Computed values

compound  space group  system  theory  mean atomic volume [Å³/atom]  experimental value
Hf3N4  No. 148  NSP calculation  DFT (PBE)  17.7  Hf3N4 (I-43d): volume = 10.75 Å³/atom (diffraction)
Gd7Rh3  No. 186  -  r2SCAN meta-GGA  26.4  -
K2Cu8S7  No. 119  -  r2SCAN meta-GGA  17.8  -
KNaC2  No. 194  -  r2SCAN meta-GGA  20.4  -
MgAlB5C3  No. 6  -  HSE06 hybrid DFT  9.0  -
TaVCoB5  No. 63  -  r2SCAN meta-GGA  8.3  -
NiZrCl6  R-3  -  r2SCAN+U  23.2  -
Cu3Mn4ZrO12  Im-3  -  r2SCAN meta-GGA  9.5  -